Calculated properties

We ran DFT-r2SCAN on rhombohedral Sc3AlO6 (space group R-3, #148) and found that its hole self-trapping energy is 0.47 eV and its depth of the self-trapped hole's level is 1.54 eV. When monoclinic KZrSe2F (space group P21/m, #11) is calculated with DFT-HSE06, the computed least direct gap is 1.93 eV. When tetragonal Th2Ga (space group I4/mcm, #140) is calculated with DFT-PBE, the volume is 27.8 Å³ per atom. When it is measured, the volume is 27.75 Å³/atom (diffraction). When tetragonal Cs3SrH5 (space group P4/mmm, #123) (element: H, temperature: 600, vacancies: 2) is calculated with PET-MAD corrected by r²SCAN, by classical dynamics, the log10 of H's tracer diffusion coefficient (or its upper limit) at 600 K with 2% of its sites empty, in dynamics under a potential corrected by DFT is -6.35 cm²/s, the log ionic conductivity of H (or its upper limit) at 600 K with 2% of its sites empty is -1.69 log₁₀ of S/cm and the activation energy of H's diffusion with 2% of its sites empty, in dynamics under a potential corrected by DFT is 0.35 eV. We ran r²SCAN+rVV10 on monoclinic Sr(H2PO2)2 (space group C2/c, #15) and found that its volume is 12.0 Å³ per atom. In the lab, it shows a volume of 12.49 Å³/atom (293 K, diffraction). When orthorhombic Tl2Cu2SiSe4 (space group Ibam, #72) is calculated with r²SCAN+rVV10, the energy of formation is -0.42 eV per atom. When magnesium-doped CuAlO2 containing 50 mol% CuGaO2, with a dopant concentration of 10^19.9 cm⁻³, after growth in 10^−2 bar of hydrogen at 950 °C, copper share 1 and anion share 0.6 followed by annealing at 600 °C is calculated with our DFT code (r²SCAN) (remark: hydrogen from H2 or its compound with the anion, whichever gives it the lower chemical potential; in holes, at the solubility limit), the log10 of the doping limit per cm³ is 20.99. We ran DFT-HSE06 on orthorhombic Ba2CuO2Br (space group Pmmn, #59) and found that its computed least direct gap is 3.80 eV. We ran r²SCAN+rVV10 on BaNH (space group P4/nmm) and found that its energy of formation is -0.76 eV per atom. As measured, BaNH (Fm-3m) has a formation enthalpy of -225 kJ/mol, or -0.777 eV/atom (298 K). When InP: the InP(110) surface with 1 Cl, 1 S and 2 H added, structure 77328b is calculated with our DFT code (PBEsol), the energy from the start is -1.05 eV. When monoclinic Na5CaDy3Cl16 (space group P2, #3) is calculated with r²SCAN+rVV10 (remark: 4f levels left out), the computed least direct gap is 5.29 eV. We ran RPBE on the Cu/Ir/Pd(111) slab at T = 190 °C with an applied strain of −0.2% and found that its lowest exchange energy with the second layer is 0.35 eV and its CO adsorption energy is -0.899 eV. We ran DFT-PBEsol on tetragonal LuPdAu2 (space group P4/mmm, #123) and found that its computed band gap is 0.00 eV. When a (111) slab of tetragonal YPdAs (space group P4/nmm, #129) is calculated with r²SCAN+rVV10, the surface energy is 1.26 J/m². When a (112) slab of tetragonal LaNi2Sn2 (space group P4/nmm, #129) is calculated with DFT-r2SCAN, the adsorption energy of whole CH4 in r2SCAN is -0.25 eV. When monoclinic Rh3AsTe3 (space group Cm, #8) (no spin) is calculated with DFT-r2SCAN, the energy of formation is -0.40 eV per atom. When NiNb2Se6 (space group P-3m1) is calculated with r²SCAN+rVV10, the energy of formation is -0.78 eV per atom. We ran our DFT code (PBEsol) on HfO2: the (−111) surface of monoclinic HfO2 with 2 Cl, 2 F and 2 H added, structure 38bf9e and found that its energy from the start is -0.59 eV. We ran DFT-PBE on EuGe2-type BaSi2 and found that its computed band gap is 0.00 eV. Experimentally, BaSi2 (phase not stated) has a band gap of 1.3 eV (indirect, approximate). When cubic Zr7N8 (space group Fm-3m, #225) is calculated with r²SCAN+rVV10, the net moment is 0.00 μB per atom. We ran RPBE on a (11-21) slab of hexagonal Cu2Ga (space group P-62m, #189) (remark: relaxed again to a volume 8% larger than its try's) and found that its adsorption energy of H by RPBE is 0.16 eV, its adsorption energy of CH3 by RPBE is 0.80 eV and its adsorption energy of H less that of CH3 by RPBE is -0.64 eV. When ZnTe, doped with 10^19.43 cm⁻³ As, grown at 1000 °C with anion share 0.3 and 10^0 bar of hydrogen, annealed at 700 °C is calculated with VASP (PBEsol), the log10 of the holes per cm³ is 19.44 and the supersaturation is -0.559 eV. When KAl2SbO6 (space group C2/m) is calculated with DFT-r2SCAN, the net moment is 0.00 μB per atom. When Sc2Co3Si5 (space group P4/mnc) is calculated with DFT-r2SCAN, the computed band gap is 0.00 eV.